{"compound": "CaTiF₅", "space_group": "C2/c", "experimental value": "volume 14.94 Å³/atom (293 K, diffraction)", "method": "DFT-r2SCAN", "volume [Å³/atom]": 14.9}
{"compound": "MnFeCo₆", "space_group": "Cmmm", "method": "DFT-PBEsol", "remark": "doubtful", "volume [Å³/atom]": 10.3}
{"compound": "RbNa₂Ag₃P₂", "space_group": "R3̄m", "method": "PBEsol+D3(BJ)", "volume [Å³/atom]": 21.6}
{"compound": "HgZn₃S₃Te", "space_group": "R3m", "system": "(0001) biaxial strain, ε∥ = +1.6%, ε⊥ = 0", "method": "N12", "theoretical band gap [eV]": 0.00}
{"compound": "Cu₄In₂Al₂S₆TeSe", "space_group": "P1", "system": "2 GPa", "method": "DFT-HSE06", "theoretical smallest direct gap [eV]": 1.922}
{"compound": "L12 PtCo₃", "system": "-0.8% (110) biaxial strain", "method": "PBEsol+DMFT", "largest lasting moment of a d shell in the paramagnet [μB]": 0.864, "largest instantaneous moment of a d shell [μB]": 1.655, "mass enhancement of the quasiparticles": 2.280}
{"compound": "Mn₅Sn₆", "space_group": "Immm", "system": "keeping the Mn₅Ga₆ lattice", "method": "HSE03", "density of states within about 0.4 eV of the Fermi level [states/eV per atom]": 0.393, "spin polarisation near the Fermi level [%]": -39.58, "largest spin moment on one atom [μB]": 3.130}
{"compound": "NaNbTe2", "space_group": "P-6m2", "method": "HISS+SOC", "theoretical smallest direct gap [eV]": 0.961, "hole mass (harmonic mean over directions) [m_e]": 0.322, "shear modulus (Hill average) [GPa]": 27.72, "Young's modulus (Hill average) [GPa]": 70.74, "elastic constant C11 [GPa]": 107.7, "elastic constant C12 [GPa]": 28.11}
{"compound": "Cu2CoGeTe4", "space_group": "I-42m", "method": "DFT-PBEsol", "remark": "not the ground state", "theoretical band gap [eV]": 0.00}
{"compound": "URuAl₅", "space_group": "P4/mmm", "method": "DFT-PBEsol", "remark": "not the ground state", "lowest optical phonon at the zone centre (negative if imaginary) [cm⁻¹]": 144.3}
{"compound": "HfZrGa₂", "space_group": "C2", "method": "DFT-PBEsol", "volume [Å³/atom]": 18.4}
{"compound": "Li₂MnTeO₆", "space_group": "R3", "system": "all spins aligned parallel", "method": "DFT-PBEsol", "lattice constant a [Å]": 4.995, "lattice constant c [Å]": 13.08, "density [g/cm³]": 5.152, "mean distance to the nearest neighbour [Å]": 1.906}